| crystal | symmetry | case | theory | remark | result | lab value |
|---|---|---|---|---|---|---|
| B6N5As | Cm | - | GGA-PBEsol | - | bulk modulus 296 GPa | - |
| silver metavanadate | Fd-3m, No. 227 | - | r²SCAN | - | volume 12.0 Å³ per atom | AgVO3 (C2/c): volume 14.08 Å³/atom (diffraction) |
| HfZrGe2O8 | C2/m | - | r²SCAN | - | formation energy -2.52 eV per atom | - |
| Al5Ni2 | I4/mmm, No. 139 | +2.4% uniaxial strain parallel to [110] | LDA | doubtful | energy relative to the unstrained cell 3.489 meV/atom | - |
| InF3 | R-3c | - | r²SCAN | - | bulk modulus 24 GPa | - |
| Pb2Ti2P3Cl3 | P-6m2 | - | r²SCAN | - | volume 21.1 Å³ per atom | - |
| BiSbSeTe2 | - | sheet | PW91 | doubtful | ionization potential 5.23 eV | - |
| W5S6Se4 | Cm, No. 8 | (001) plane strained biaxially by -0.8% | PBE+D3(BJ) | - | hole mass (harmonic mean over directions) 0.708 m_e; energy relative to the unstrained cell 1.144 meV/atom; mean in-plane stress, positive in tension -1.184 GPa | - |
| Ni3Pt2Fe | P4/mmm, No. 123 | (001) plane strained biaxially by -2% | GGA-PBEsol | - | strain normal to the (001) plane 2.561 % | - |
| ZnHgS2 | P3m1, No. 156 | -1.5% uniaxial strain parallel to [11-20] | GGA-PBEsol | - | lattice constant a 3.953 Å; lattice constant c 6.599 Å; density 6.207 g/cm³; mean distance to the nearest neighbour 2.373 Å; shortest distance from Zn to its first shell of neighbours 2.309 Å; longest distance from Zn to its first shell of neighbours 2.385 Å | - |
| Al10Ni3Rh2 | P4/mmm, No. 123 | (001) plane strained biaxially by +1.5% | GGA-PBEsol | - | strain normal to the (001) plane -0.728 % | - |
| NiCoGeSi | P2_1/m, No. 11 | - | GGA-PBE | - | lattice constant a 5.296 Å; lattice constant b 3.249 Å; lattice constant c 5.916 Å; density 7.123 g/cm³; mean distance to the nearest neighbour 2.304 Å; β of the conventional cell 90.21 ° | - |
| CuNi3 | I4/mmm, No. 139 | - | EAM (force field) | - | volume 11.1 Å³ per atom | - |
| HfFe2CaO6 | R32, No. 155 | at 1.5 gigapascals | GGA-PBE | - | density of states within about 0.2 eV of the Fermi level 0.456 states/eV per atom; spin polarisation near the Fermi level -75.77 %; largest spin moment on one atom 2.573 μB | - |
| C54 titanium disilicide | Fddd, No. 70 | at 12 gigapascals | PET-MAD-S 1.6 (machine-learned potential) | - | volume 12.9 Å³ per atom | TiSi2 (Fddd) at ambient pressure: volume 14.14 Å³/atom (diffraction) |
| Al3Hf3C5 | P6_3/mmc, No. 194 | - | rev-vdW-DF2 | - | density of states within about 0.4 eV of the Fermi level 0.083 states/eV per atom | - |
| Co4GeSi3 | R3, No. 146 | (0001) plane strained biaxially by -2.25% | GFN1-xTB (tight binding) | - | volume 11.4 Å³ per atom | - |
| yttrium(III) chloride | - | freestanding sheet | HSEsol | - | electron affinity 2.83 eV | - |
| MoNbS2Se2 | P-6m2, No. 187 | (0001) plane strained biaxially by +1.5% | GFN1-xTB (tight binding) | doubtful: it relaxed to a cell whose proportions differ from the given one's by over 8% | volume 18.1 Å³ per atom | - |
| Ni3FeMn2 | Cmmm, No. 65 | - | LAK | - | computed band gap 0.00 eV | - |
| NbKSe2 | P6_3/mmc, No. 194 | (0001) plane strained biaxially by -2% | PET-OMAD-S (machine-learned potential) | - | energy relative to the unstrained cell 8.186 meV/atom; mean in-plane stress, positive in tension -2.988 GPa | - |
| Ge2SnTiO6 | P4/mmm, No. 123 | - | SevenNet-l3i5 (machine-learned potential) | - | volume 12.4 Å³ per atom | - |
| CoAgCu3 | Imm2 | -1.5% uniaxial strain along [010] | GGA-PBE | - | lattice constant a 2.658 Å; lattice constant b 3.607 Å; lattice constant c 13.55 Å; density 9.133 g/cm³; mean distance to the nearest neighbour 2.551 Å; shortest distance from Ag to its first shell of neighbours 2.658 Å | - |
| In2SeS | P-6m2, No. 187 | - | PET-OMat-S+D3(BJ) (machine-learned potential) | - | volume 27.9 Å³ per atom | - |